When the (110) surface of WMo2Cr (space group F-43m) (4.3 Å film) is calculated with PBEsol+SOC, the magnetic moment per atom is 0.1 Bohr magnetons per atom.
We ran HSE06 on a neutral nitrogen vacancy (site 4 of 5) in Zr₈C₃N₅ (space group Cm, monoclinic) (48 atoms per supercell) (remark: doubtful) and found that its D(E) averaged from about 0.4 eV below to about 0.4 eV above EF is 0.216 states/eV per atom.
When a (100)-oriented surface of cobalt palladium phosphide (CoPdP) (space group P4/nmm, tetragonal) (3.6 Å thin film) is calculated with r2SCAN, the surface energy σ is 1.8 J/m^2.
We ran PBEsol on an arsenic-on-oxygen substitution (next to 6 Sr) in ordered Ba₀.₂₅Sr₀.₇₅O (space group Pm3̄m, cubic) (1/16 substitution) and found that its net magnetic moment of the simulation cell (spin only) is 1 Bohr magnetons.
We ran PBEsol on YSeF (space group P6̄m2, hexagonal) and found that its heat of formation is -2.9 eV/atom.
We ran r2SCAN on Ga substituting for Si (site 1 of 3) in Sn2Si3Ge5 (space group Cm) (1 in 9) and found that its cell parameter a is 13.56 Å, its lattice parameter b is 4.063 Å, its lattice constant c is 9.999 Å, its average of the 4 shortest interatomic distances from the doping site is 2.445 Å and its ΔV_atom/V_atom is 0.437 %.
We ran optPBE-vdW on a cobalt-on-platinum substitution in intermetallic Pt₄Cu₃Al (space group C2/m, monoclinic) (1/16 substitution) (remark: doubtful: it includes the strain energy of another functional's geometry) and found that its energy of substitution is 1.1 eV.
We ran r2SCAN on NbCu2 (space group P6/mmm) (remark: doubtful) and found that its D(E) averaged from about 0.4 eV below to about 0.4 eV above EF is 0.302 states/eV per atom.
We ran HSE06 on a (110)-oriented surface of intermetallic Bi₂Pd (space group Fm3̄m, cubic) (7.2 Å thin film) and found that its D(E) averaged from about 0.2 eV below to about 0.2 eV above EF is 0.338 states/eV per atom.
When a (101̄1)-oriented surface of intermetallic Ti₂Pd₂Sn (space group R3̄m, rhombohedral) (3.7 Å thin film) is calculated with r2SCAN, the average nearest-neighbor distance is 2.471 Å, the film thickness measured between the outermost atomic centers is 2.618 Å and the min. internuclear distance is 2.385 Å.
When the (100) surface of ScNiAlN (space group P4/nmm) (8.3 Å film) is calculated with r2SCAN+rVV10, the surface energy σ is 1.9 J/m^2.
When intermetallic Mg₄Au₅Al (space group P4/mmm, tetragonal) is calculated with PBEsol, the minimum optical phonon frequency ω_min at the Γ point (imaginary modes negative) is 36.77 cm⁻¹.
We ran optPBE-vdW on the (100) surface of Sn2Ge3SeTe4 (space group Imm2) (8.4 Å film) (remark: doubtful: it includes the strain energy of another functional's geometry) and found that its surface energy σ is 0.2 J/m^2.
When ordered NiGe₀.₅Si₀.₅ (space group P2₁/m, monoclinic) is calculated with PBEsol, the D(E) averaged from about 0.2 eV below to about 0.2 eV above EF is 0.265 states/eV per atom.
When a neutral native gold interstitial in RbAuI₄O₁₂ (space group P1, triclinic) (36 atoms per supercell) is calculated with HSE06, the calculated widest DOS gap near the Fermi level EF is 2.095 eV, the calculated energy of the lowest unoccupied state relative to the highest occupied state is 2.095 eV, the net magnetic moment of the simulation cell (spin only) is 1 Bohr magnetons and the max. atomic spin moment ms is 0.558 Bohr magnetons. When undoped RbAuI4O12 (C2) is measured, the band gap is 2.5 eV.
When a neutral Mo-on-Pt antisite in TiMo5PtAl (space group Pmm2) (32-atom cell, from the pure elements) is calculated with SOGGA (remark: doubtful: it includes the strain energy of another functional's geometry), the formation enthalpy is 1.0 eV.
When a neutral lithium interstitial in ordered Sn₀.₅Si₃.₅C (space group Cm, monoclinic) (30-atom cell, chemical potentials of the pure elements) is calculated with PBEsol, the formation enthalpy is 0.1 eV.
We ran optB88-vdW on a neutral Cu interstitial in Ba3Sr3As4P2 (space group P-62m) (36-atom cell, from the pure elements) (remark: doubtful: it includes the strain energy of another functional's geometry) and found that its formation enthalpy is 1.6 eV.
When a neutral H interstitial in CaCu7O12 (space group Im-3) (40-atom cell, from the pure elements) is calculated with PBEsol, the formation enthalpy is -1.1 eV.
We ran HSE06 on a (110)-oriented surface of intermetallic WPd₃Cu₂ (space group P4/mmm, tetragonal) (7.8 Å thin film) and found that its vacuum work function is 4.6 eV.
We ran PET-MAD-S 1.6 (machine-learned potential) on intermetallic VZn₃Ga₃ (space group R3̄m, rhombohedral) and found that its shear modulus (VRH average) is 51.33 GPa, its polycrystalline Young's modulus (Hill) is 130.0 GPa, its c11 is 180.2 GPa, its c12 is 60.84 GPa, its c13 is 49.01 GPa and its c33 is 158.0 GPa.
We ran HISS on a (100)-oriented surface of lanthanum germanide (LaGe) (space group Cmcm, orthorhombic) (6.8 Å thin film) and found that its calculated VBM–CBM gap is 0.0 eV. As measured, bulk LaGe (Pnma) has a band gap of 0 eV (metallic, no gap).
When Al substituting for Mg in MgYRh (space group Pnma) (1 in 8) is calculated with mBEEF, the D(E) averaged from about 0.4 eV below to about 0.4 eV above EF is 0.506 states/eV per atom.
When Ca substituting for Au in Au (space group Im-3m) (1 in 32) is calculated with PBEsol, the D(E) averaged from about 0.4 eV below to about 0.4 eV above EF is 0.284 states/eV per atom.
We ran r2SCAN on BaCaZn (space group P4/mmm) and found that its cell parameter a is 3.928 Å and its lattice constant c is 14.27 Å.
We ran r2SCAN on Ru substituting for Ir (site 2 of 3) in La2Ir5B4 (space group Fmmm) (1 in 15) and found that its energy of substitution is 0.0 eV.
We ran vdW-DF2 on BeMgGe₂N₄ (space group Ama2, orthorhombic) and found that its effective mass of electrons is 0.26 mₑ.
When ordered MnAlSi₀.₅Ge₀.₅ (space group Imma, orthorhombic) is calculated with PBEsol, the mean nearest-neighbour (NN) distance of silicon for a coordination number of 9 is 2.560 Å.
We ran PBEsol on a sheet of ScInS3 and found that its E_vac − E_CBM is 4.7 eV.
When neutral zirconium on the copper site in zirconium copper phosphide (Zr₂CuP) (space group Amm2, orthorhombic) (28-atom cell, chemical potentials of the pure elements) is calculated with MACE-MPA-0 (machine-learned potential), the formation enthalpy is 1.6 eV.
When a (001)-oriented surface of tantalum rhodium phosphide (TaRhP) (space group Pnma, orthorhombic) (3.6 Å thin film) is calculated with r2SCAN, the average nearest-neighbor distance is 2.365 Å, the film thickness measured between the outermost atomic centers is 2.120 Å and the min. internuclear distance is 2.272 Å.
We ran PBEsol on CoNiCuAl3 (space group P4mm) and found that its polycrystalline transverse sound velocity is 3.811 km s⁻¹ and its θD from the mean sound velocity is 552.5 K.